First-principles data

epsilon-ZrH2 [I4/mmm] by DFT-PBEsol -> bulk modulus 141 GPa [experimental value: bulk modulus = 125 GPa]
rock-salt CaTe [Fm-3m] by DFT-PBEsol -> bulk modulus 41 GPa [experimental value: bulk modulus = 41.8 GPa (rocksalt)]
fluorite-type cobalt disilicide, +1.5% axial strain in the [001] direction by DFT-PBEsol -> intrinsic resistivity at 300 K 9.3 μΩ-cm [experimental value: unstrained CoSi2 (Fm-3m): resistivity = 15 μΩ cm (single crystal, 298 K, high residual resistivity from defects)]
beta-LiAl [Fd-3m] by PET-OMAD-S (machine-learned potential) -> GH 32.25 GPa, Young's modulus (Voigt–Reuss–Hill average) 78.73 GPa, elastic stiffness constant C11 68.51 GPa, elastic stiffness constant C12 36.21 GPa, elastic stiffness constant C44 51.08 GPa, Poisson's ratio (Voigt–Reuss–Hill average) 0.221
AlInSb2 [P-4m2] by PET-OMAD-S (machine-learned potential) -> GH 24.00 GPa, Young's modulus (Voigt–Reuss–Hill average) 61.39 GPa, largest normal-mode wavenumber at the simulation cell's Brillouin-zone center 303.0 cm^-1, ΔH_mix relative to AlSb (F-43m) and InSb (F-43m) 8.385 meV atom⁻¹, Poisson's ratio (Voigt–Reuss–Hill average) 0.279, longitudinal wave speed cL in a polycrystal 3.940 km s⁻¹
SbGaNAs [Pmm2] by PW91 -> density of electronic states g(E) within roughly 0.2 eV on either side of the Fermi level 0.243 states/eV per atom, average Fermi velocity 5.619 10⁵ m/s
K2PtBr4 (potassium tetrabromoplatinate(II)) [P4/mmm], +2% biaxial strain in (001), no Poisson relaxation by DFT-PBEsol -> electron band mass 0.73 m_0
IrCu [P4/mmm] by DFT-PBE -> elastic stiffness constant C13 196.3 GPa, elastic stiffness constant C33 235.1 GPa, elastic stiffness constant C44 99.24 GPa, Poisson's ratio (Voigt–Reuss–Hill average) 0.358, longitudinal wave speed cL in a polycrystal 4.522 km s⁻¹, shear sound speed (polycrystalline) 2.129 km s⁻¹
InAl2P2As [I-4m2], -1.5% biaxial strain in the (001) plane by DFT-PBEsol -> strain perpendicular to the (001) plane 1.574 %
Zn2CaAs2 [P-3m1] by DFT (LDA) -> calculated direct band gap 0.548 eV
Pt7Sb [Fm-3m] by PET-OMAD-S (machine-learned potential) -> heat of formation -0.10 eV per atom
SnGeSi4 [I-4m2] by DFT (LDA) (remark: doubtful: the gap is so narrow that the bands may be inverted) -> hole effective mass mh* harmonically averaged over directions 0.166 m_0
ZrS (zirconium monosulfide) [P4/nmm], [100], [001] shear strain component = +4.5% by DFT-PBE -> calculated energy band gap 0.00 eV [experimental value: unstrained ZrS (NaCl type, Fm-3m): band gap = 0 eV (a metal, no gap)]
fcc calcium [Fm-3m] by DFT (r2SCAN) -> total EPC strength λ 0.125, electronic MFP λe (T = 300 K) 24.56 nm
WNb2 [P-3m1] by DFT-PBEsol -> intrinsic resistivity at 300 K 9.2 μΩ-cm
zinc blende gallium arsenide [F-43m] by DFT-PBEsol -> calculated direct band gap 0.413 eV [experimental value: band gap = 1.4 eV (300 K)]
NaPCO [R3m] by DFT (r2SCAN) -> ρ_calc 1.683 g/cc
TaZrC2 [P4/mmm] by DFT (r2SCAN) -> phonon-induced electrical resistivity parallel to the basal plane at 300 K 22.55 μΩ-cm, phonon resistivity ρph parallel to c at T = 300 K 17.08 μΩ-cm, total EPC strength λ 0.700, electronic MFP λe (T = 300 K) 5.423 nm
fluorite-type Ga2Au by RPBE -> bulk modulus 60 GPa
Sr2ClF3 [Pn-3m] by DFT-PBEsol -> electron band mass 0.50 m_0
Mg6SbAs3 [Cm] by DFT-PBEsol -> electron band mass 0.24 m_0
zinc-blende ZnS [F-43m], -0.75% uniaxial strain along [111] by PBE+D3 -> energy relative to the unstrained structure 0.429 meV atom⁻¹, σ (uniaxial, tension positive) -0.818 GPa
rock salt yttrium monosulfide [Fm-3m], -1% axial strain in the [110] direction by DFT-PBEsol -> density of electronic states g(E) within roughly 0.2 eV on either side of the Fermi level 0.439 states/eV per atom, average Fermi velocity 8.960 10⁵ m/s, free-carrier plasma energy averaged over all directions 6.974 eV, directionally averaged resistivity–mean free path product 9.733 10⁻¹⁶ Ω m², energy relative to the unstrained structure 0.363 meV atom⁻¹, σ (uniaxial, tension positive) -0.694 GPa
hcp Hf [P63/mmc] by DFT-PBEsol -> density of electronic states g(E) within roughly 0.2 eV on either side of the Fermi level 0.794 states/eV per atom, GH 55.61 GPa, Young's modulus (Voigt–Reuss–Hill average) 143.7 GPa, elastic stiffness constant C11 189.4 GPa, elastic stiffness constant C12 76.51 GPa, elastic stiffness constant C13 74.27 GPa [experimental value: shear modulus = 55.8 GPa (single crystal, Hill average of measured single-crystal constants), Young's modulus = 138 GPa (hcp), C11 = 181.1 GPa (single crystal, 298 K), C12 = 77.2 GPa (single crystal, 298 K), C13 = 66.1 GPa (single crystal, 298 K)]